behierite (TaBO4): theory against experiment

### Volume
| source | value | notes |
|---|---|---|
| PBE | 9.06 Å³/atom | calculated |
| PBE0 | 8.8 Å³/atom | calculated |
| PET-MAD-S 1.6 (machine-learned potential) | 8.838 Å³/atom | calculated |
| r²SCAN | 8.845 Å³/atom | calculated |
| SevenNet-l3i5 (machine-learned potential) | 9.074 Å³/atom | calculated |
| PET-OMAD-S (machine-learned potential) | 8.834 Å³/atom | calculated |
| r2SCAN+rVV10 | 8.79 Å³/atom | calculated |
| AM05 | 8.846 Å³/atom | calculated |
| LDA | 8.654 Å³/atom | calculated |
| MACE-MPA-0 (machine-learned potential) | 9.034 Å³/atom | calculated |
| HSE06 | 8.8 Å³/atom | calculated |
| PBEsol | 8.843 Å³/atom | calculated |
| MACE-MPA-0+D3(BJ) (machine-learned potential) | 8.907 Å³/atom | calculated |
| rev-vdW-DF2 | 8.95 Å³/atom | calculated |
| lab | 8.82 Å³/atom | diffraction |

### Density
| source | value | notes |
|---|---|---|
| PBEsol | 8.004 g/cm³ | calculated |
| HSE06 | 8.04 g/cm³ | calculated |
| r²SCAN | 8 g/cm³ | calculated |
| rev-vdW-DF2 | 7.91 g/cm³ | calculated |
| PBE | 7.795 g/cm³ | calculated |
| r2SCANh | 8.06 g/cm³ | calculated |
| PBE0 | 8.04 g/cm³ | calculated |
| r2SCAN+rVV10 | 8.05 g/cm³ | calculated |
| lab | 7.86 g/cm³ | behierite |

### Lattice constant a
| source | value | notes |
|---|---|---|
| PBE | 6.28 Å | calculated |
| r²SCAN | 6.223 Å | calculated |
| PBEsol | 6.221 Å | calculated |
| lab | 6.213 Å | diffraction |